Calculated properties

Crystal, Space group, Case, lab value, Theory, Remark, Result
rock salt PbS, -, shear strain of +3% between the [110] and [001] directions, "unstrained PbS (cubic, Fm-3m): band gap = 0.41 eV (298 K)", rVV10, -, computed band gap 0.3 eV
Ti4NbCo5, P4/mmm, at 4.5 GPa, -, r2SCAN+rVV10, -, density of states within about 0.2 eV of the Fermi level 0.582 states/eV per atom; spin polarisation near the Fermi level 63.41 %; largest spin moment on one atom 1.517 μB
monoclinic AuP2, P21/c, -, -, DFT (PBEsol), without LO-TO splitting, highest zone-center phonon 452 cm⁻¹
tetragonal PbTiO3, -, -, -, DD-RSH-CAM, -, computed band gap 3.6 eV
orthorhombic CdZn3S2Se2, Amm2, -, -, DFT (PBEsol), -, volume 22 Å³ per atom
rhombohedral YRhH6, R-3m, -, -, DFT (r2SCAN), -, elastic constant C13 45.49 GPa; elastic constant C33 135.6 GPa; elastic constant C44 37.70 GPa; Poisson's ratio (Hill average) 0.254; longitudinal speed of sound in a polycrystal 5.410 km/s; transverse speed of sound in a polycrystal 3.108 km/s
orthorhombic Ba2CoO3, Immm, -, -, DFT (LDA), -, magnetic moment 0.3 μB per atom
rhombohedral Ir, R-3m, -, "Ir (Fm-3m): bulk modulus = 326 GPa (powder, synchrotron XRD in diamond anvil cell)", DFT (PBEsol), -, bulk modulus 388 GPa
monoclinic Ti2CuPdAl2, C2/m, -, -, DFT (r2SCAN), -, magnetic moment 0.4 μB per atom
NiSi, P213, on the lattice of NiGe, "unstrained NiSi (Pnma): band gap = 0 eV (a metal, no gap)", DFT (r2SCAN), -, computed band gap 0.0 eV
orthorhombic RhGeO4, Cmmm, uniaxially strained by -1% along [010], -, DFT (r2SCAN), without LO-TO splitting, highest zone-center phonon 840 cm⁻¹
monoclinic Ba2BiBr, C2/m, -, -, DFT (r2SCAN), -, volume 44 Å³ per atom
NaCl-type LaO, -, biaxially strained by -3% in the (001) plane, "unstrained LaO (Fm-3m): electron–phonon coupling constant = 0.68 (polycrystal, by McMillan's formula, McMillan equation); unstrained LaO (NaCl type, Fm-3m): resistivity = 270 μΩ cm (300 K)", DFT (PBEsol), -, resistivity from phonons at 300 K (in the basal plane) 12.57 μΩ cm; resistivity from phonons at 300 K (along c) 13.98 μΩ cm; electron-phonon coupling constant λ 0.546; electrons' mean free path at 300 K 6.864 nm
orthorhombic PtIrGe2, Pmc21, -, -, vdW-DF2, -, formation energy -0.3 eV per atom
cubic TiNbMoPt, F-43m, at the lattice parameters of TiNbMoCo, -, DFT (r2SCAN), -, density of states within about 0.2 eV of the Fermi level 0.813 states/eV per atom; mean Fermi velocity 3.781 10⁵ m/s
rhombohedral In3Al2As5, R3m, -, -, hybrid DFT (HSE06), -, volume 26 Å³ per atom
Li6TeO6, R-3, -, -, HISS+SOC, -, computed band gap 6.5 eV
rhombohedral MgFeF6, R-3, biaxially strained by +0.8% in the (0001) plane, -, PET-OMat-S (machine-learned potential), without LO-TO splitting, highest zone-center phonon 527 cm⁻¹
Hf3S2Se3Te, P3m1, -1.6% biaxial strain in the (0001) plane, -, r2SCAN+D3(BJ), without LO-TO splitting, highest zone-center phonon 314 cm⁻¹
tetragonal VTaSi, P4/nmm, -, -, optB88-vdW, -, volume 16 Å³ per atom
Hf2SnS3Se3, P3m1, -3% biaxial strain in the (0001) plane, -, BEEF-vdW, -, volume 25 Å³ per atom
hexagonal Nb4InC2P, P-6m2, -, -, DFT (PBEsol), -, computed band gap 0.0 eV
orthorhombic CaPtO3, Cmcm, -, -, PET-MAD-S 1.6 (machine-learned potential), -, mean lattice thermal conductivity at 300 K 29.49 W/(m K); mean lattice thermal conductivity at 300 K with a single isotope of each element 30.03 W/(m K)
Mg2Zn4Se5Te, P3m1, -, -, hybrid DFT (HSE06), -, computed smallest direct gap 1.636 eV; hole mass (harmonic mean over directions) 0.342 m_e
SrCaY2Au4Zn4, C2/m, +1.2% biaxial strain in the (001) plane, -, vdW-DF-cx, -, computed band gap 0.0 eV
tetragonal LaAuAl3, I4mm, -, -, PET-OMat-S (machine-learned potential), -, volume 21 Å³ per atom
tetragonal Al3TiRh4, P4/mmm, -, -, DFT (r2SCAN), -, volume 14 Å³ per atom
tetragonal TaPt, P4/mmm, -, -, DFT (PBEsol), without LO-TO splitting, highest zone-center phonon 162 cm⁻¹
trigonal SrNi2As2, P-3m1, -, "SrNi2As2 (I4/mmm): band gap = 0 eV (a metal, no gap)", WC, -, computed band gap 0.0 eV
CdSiF6, R-3, -, -, HSE03, -, computed band gap 7.2 eV
monoclinic PbGe9, Cm, -, -, MACE-MPA-0 (machine-learned potential), -, lowest optical phonon at the zone centre (negative if imaginary) 49.07 cm⁻¹
triclinic Na3InI3Cl3, P1, -, -, r2SCAN+D3(BJ)-ATM, -, volume 31 Å³ per atom